WNi2Si3 (Pmc2_1, orthorhombic), +0.75% biaxial strain in the (100) plane by PBEsol => volume 12.8 Å³ per atom
LuB2C2 (P4/mbm, tetragonal), +4.5% shear strain between [110] and [001] by WC => density of states within about 0.2 eV of the Fermi level 0.160 states/eV per atom
MoSSe, isolated sheet by optB88-vdW (remark: doubtful) => ionization energy 6.25 eV
Zr8Cu2GaPd (P422, tetragonal) by r2SCAN => density of states within about 0.4 eV of the Fermi level 1.160 states/eV per atom
LiRuS3 (R-3, rhombohedral) by r2SCAN => reflectance at 589 nm 37.75 %, refractive index at 589 nm 1.599, extinction coefficient at 589 nm 1.876, refractive index at 193 nm 1.412, extinction coefficient at 193 nm 0.933
SnAs4Se7 (P-3m1, trigonal), +2.4% uniaxial strain along [11-20], other dimensions held by r2SCAN+rVV10 => energy relative to the unstrained cell 4.275 meV/atom, uniaxial stress, positive in tension 2.428 GPa
RbSrRhF6 (F-43m, cubic) by PBEsol => volume 14.4 Å³ per atom
LiCa2AgCl6 (R3, rhombohedral), +2% biaxial strain in the (0001) plane by PBEsol (remark: doubtful) => hole mass (harmonic mean over directions) 3.278 m_e
CuNCO (Cm), +2.4% uniaxial strain along [010] by PET-MAD-S 1.6 (machine-learned potential) => volume 13.4 Å³ per atom
Y2Ga2Se (R-3m, rhombohedral), +3% biaxial strain in the (0001) plane, other dimensions held by PET-MAD-S 1.6 (machine-learned potential) => energy relative to the unstrained cell 22.07 meV/atom, mean in-plane stress, positive in tension 4.894 GPa
Ba2PrRuO6 (P4/mmm, tetragonal) by HLE17 => density of states within about 0.2 eV of the Fermi level 0.410 states/eV per atom, spin polarisation near the Fermi level -4.02 %, largest spin moment on one atom 1.993 μB; vs experimental value: Ba2PrRuO6 (P21/c): ordered moment 2.2 μB (for Pr, give or take 0.1, at 7 K, by neutron diffraction)
SiI3 (R-3, rhombohedral) by HSE06+D3 => calculated band gap 3.99 eV
Sr2ScRuO6 (C2/m, monoclinic) by PBEsol (remark: doubtful: differences from other cells or methods may come from unequal k-meshes, smearings or other settings) => largest spin moment on one atom 1.392 μB; vs experimental value: Sr2ScRuO6 (P21/c): ordered moment 1.97 μB (for Ru, 3 K, neutron powder diffraction)
VNi (R-3m, rhombohedral) by r2SCAN => density 7.742 g/cm³, mean distance to the nearest neighbour 2.537 Å, lattice constant a 2.537 Å, lattice constant c 12.66 Å, shortest distance from Ni to another atom 2.537 Å
Y3Cu2Pd2Ga4 (Cm, monoclinic), +1.5% biaxial strain in the (001) plane by PBEsol => density of states within about 0.4 eV of the Fermi level 0.604 states/eV per atom, energy relative to the unstrained cell 2.867 meV/atom, mean in-plane stress, positive in tension 1.697 GPa
InGaAlN3 (P3m1, trigonal) by PET-MAD-S 1.6 (machine-learned potential) => elastic constant C44 71.23 GPa, Poisson's ratio (Hill average) 0.285, Vickers hardness (empirical estimate) 13.30 GPa, longitudinal speed of sound in a polycrystal 7.197 km/s, transverse speed of sound in a polycrystal 3.944 km/s, elastic Debye temperature 565.8 K
TiAg5 (Cmmm, orthorhombic) by SevenNet-l3i5 (machine-learned potential) => bulk modulus 100 GPa
CaFe4Sb12 (Im-3) by PBEsol => spin polarisation near the Fermi level -43.50 %, largest spin moment on one atom 0.528 μB
Ba2CaRuSe6 (I4/m, tetragonal), +2.4% biaxial strain in the (001) plane, other dimensions held by SOGGA => density of states within about 0.2 eV of the Fermi level 0.679 states/eV per atom, spin polarisation near the Fermi level -37.78 %, largest spin moment on one atom 0.740 μB
vacancy-ordered double perovskite Cs2TeBr6, +1.5% uniaxial strain along [001] by MGGAC => calculated smallest direct gap 2.898 eV
orthorhombic tridymite (SiO2) (C2221), +2.4% biaxial strain in the (010) plane, other dimensions held by MACE-MPA-0 (machine-learned potential) => energy relative to the unstrained cell 2.992 meV/atom, mean in-plane stress, positive in tension 1.040 GPa
Fe8GaN4 (I4/m, tetragonal) by r2SCAN => magnetic moment 0.80 μB per atom
B5PAs3Sb (R3m, rhombohedral), +2% biaxial strain in the (10-10) plane by MACE-MPA-0 (machine-learned potential) => energy relative to the unstrained cell 9.870 meV/atom, mean in-plane stress, positive in tension 5.356 GPa
AuCuZn2 (Pmmn), -1.6% biaxial strain in the (001) plane by r2SCAN => density of states within about 0.2 eV of the Fermi level 0.282 states/eV per atom
Nb4Ge4BiSb3 (I4mm, tetragonal) by PBEsol => density of states within about 0.4 eV of the Fermi level 0.285 states/eV per atom
ZrNbO4 (R-3m, rhombohedral), +2% uniaxial strain along [0001], other dimensions held by PBEsol => density of states within about 0.2 eV of the Fermi level 1.035 states/eV per atom, energy relative to the unstrained cell 3.700 meV/atom, uniaxial stress, positive in tension 5.891 GPa
RbTe (P-62m), at 0.5 GPa by PBEsol => calculated smallest direct gap 0.934 eV
TiMnPtAl (F-43m) by HSE06 => calculated band gap 1.11 eV
ordered ZnGe0.5Si0.5N2 (I-42m, tetragonal) by TASK => electron effective mass 0.27 electron masses
Rb2Al2BiAsH2 (Pm, monoclinic), -2.4% uniaxial strain along [010], other dimensions held by r2SCAN => energy relative to the unstrained cell 3.427 meV/atom, uniaxial stress, positive in tension -1.724 GPa
RaSr2PdO5 (Immm, orthorhombic) by PBEsol => volume 15.3 Å³ per atom
Zr4S5Se2Te (P3m1), at 4 GPa by rev-vdW-DF2 (remark: doubtful: the average over energy may be far from the value at the Fermi level itself, and can even change the other way) => density of states within about 0.4 eV of the Fermi level 0.465 states/eV per atom